DD-RSH-CAM with spin-orbit coupling run on Cd2Sb2AsI (C2/c) finished: offset of the lowest direct gap above the band gap calculated with DD-RSH-CAM = 0.30 eV
r²SCAN run on Ag5Al2O4 (P-3m1, No. 164) finished: atomic volume = 13 Å3/atom
r²SCAN run on V12Co8ZnSi3 (R-3m), (11-23) surface finished: E_surf = 2.6 J/m2
r²SCAN run on Zr4O (R-3m, No. 166) finished: atomic volume = 20 Å3/atom
HSE06 run on SrY2Te4 (I-42d, No. 122) finished: calculated direct gap Eg^dir = 1.90 eV
r²SCAN run on PbUO4 (Pbcm, No. 57) finished: crystal density = 9.20 g/cm^3, decomposition energy (negative if stable) = -56 meV atom⁻¹, cohesive energy per atom = 5.95 eV atom⁻¹
r²SCAN+rVV10 run on Na3Cd2TaO6 (C2/m, No. 12) finished: incompressibility = 99 GPa
r²SCAN run on orthorhombic Ba2SiO4 (Pnma, No. 62), (001)-oriented surface finished: molecular H2 adsorption energy (DFT, r2SCAN) = -0.10 eV
r²SCAN run on HfGe2 (I41/amd, No. 141), (116)-oriented surface (remark: on (116), next to Ge and Hf) finished: r²SCAN barrier height Eb for dissociative chemisorption of gaseous H2 = 0.11 eV, ΔE‡_diss(H2*, r²SCAN) = 0.55 eV, ETS(H2 dissociation, r²SCAN) = 0.11 eV, r2SCAN final-state (FS) energy of H2 split into neighbouring adsorbates = -0.18 eV
GW (G0W0@r²SCAN) run on orthorhombic Pr2SiO4Te, start: r²SCAN (remark: 4f levels left out) finished: calculated bandgap = 3.7 eV
RPBE run on Ta3TcS6 (P6322, No. 182), (0001)-oriented surface, slab: large finished: E_ads(H) from RPBE = -0.50 eV, OH adsorption energy (RPBE) = -1.45 eV, ΔE(*H) − ΔE(*OH) (GGA-RPBE) = 0.95 eV
r²SCAN run on KBaHfWO5N (Imm2, No. 44) finished: crystal density = 7.65 g/cm^3, decomposition energy (negative if stable) = 39 meV atom⁻¹, cohesive energy per atom = 6.31 eV atom⁻¹
r²SCAN run on NiTi4O10 (I41/a, No. 88) finished: crystal density = 4.11 g/cm^3, decomposition energy (negative if stable) = 78 meV atom⁻¹, cohesive energy per atom = 6.22 eV atom⁻¹
r²SCAN+rVV10 run on TlAgZnGeS4 (I-4, No. 82), (100)-oriented surface finished: ionization potential = 6.1 eV
r²SCAN run on Ti2Nb4Cd4Al2C3 (P-3m1, No. 164), (0001)-oriented surface (remark: on (0001), next to Cd) finished: r2SCAN final-state (FS) energy of H2 split into neighbouring adsorbates = 0.85 eV
r²SCAN+rVV10 run on CaSn2O3 (Pnma, No. 62) finished: crystal density = 5.03 g/cm^3, decomposition energy (negative if stable) = 114 meV atom⁻¹, cohesive energy per atom = 4.98 eV atom⁻¹
r²SCAN+U run on NaCo7F16 (C2, No. 5) finished: ΔHf = -2.4 eV atom⁻¹
r²SCAN run on La2CuAlO6 (R-3, No. 148) finished: largest atom-resolved magnetic moment = 1.03 Bohr magnetons, volume magnetization μ0M = 0.00 T, FM stabilisation energy against the most favourable competing order = -18 meV per magnetic atom
r²SCAN run on SrPd5Pt3TlSi8 (P1) finished: total magnetic moment per atom = 0.0 μB/atom
PBEsol run on CeAl4 (I4/mmm) finished: calculated bandgap = 0.0 eV
HSE06 run on clinopyroxene MnGeO3 finished: largest atom-resolved magnetic moment = 4.24 Bohr magnetons, volume magnetization μ0M = 0.00 T, FM stabilisation energy against the most favourable competing order = -21 meV per magnetic atom [measured: ordered moment = 4.29 μB (for Mn, 4 K, neutron powder diffraction)]
r²SCAN+D4 run on ikunolite (Bi4S3) (R-3m) finished: atomic volume = 29 Å3/atom [measured: volume = 27.83 Å³/atom (diffraction)]
HSE06 run on CsSc3Nb2W2O16 (P2/c, No. 13) finished: total magnetic moment per atom = 0.0 μB/atom
PBEsol run on Zr7RhInSn (P4/mmm, No. 123), neutral In vacancy (V_In), In-rich finished: formation energy E_f = 3.7 eV
revTPSS run on La7Mg5Hf3TaO24 (P1, No. 1) finished: total magnetic moment per atom = 0.0 μB/atom
r²SCAN run on Y9Al (Cmmm, No. 65) finished: largest atom-resolved magnetic moment = 0.29 Bohr magnetons, volume magnetization μ0M = 0.00 T, Fermi-level spin polarization magnitude = 0.00 %, FM stabilisation energy against the most favourable competing order = -8 meV per magnetic atom
r²SCAN run on ScVOs2 (Fm-3m) finished: G = 119 GPa, Young's modulus = 307 GPa
r²SCAN+rVV10 run on AgBe2AlTe4 (Pmn21) finished: crystal density = 5.27 g/cm^3, cohesive energy per atom = 3.48 eV atom⁻¹
r²SCAN run on SnTc2Br6 (P3) finished: ΔHf = -0.4 eV atom⁻¹
PBEsol run on Pt3PbSn5 (Imm2) finished: ΔHf = -0.4 eV atom⁻¹
r²SCAN run on CaC2 (I4/mmm) finished: ΔHf = -0.1 eV atom⁻¹ [measured: formation enthalpy = -59.8 kJ/mol (C11, 298 K)]
r²SCAN run on Ti2V5W2Cd5 (P4/mmm, No. 123) finished: G = 13 GPa, Young's modulus = 37 GPa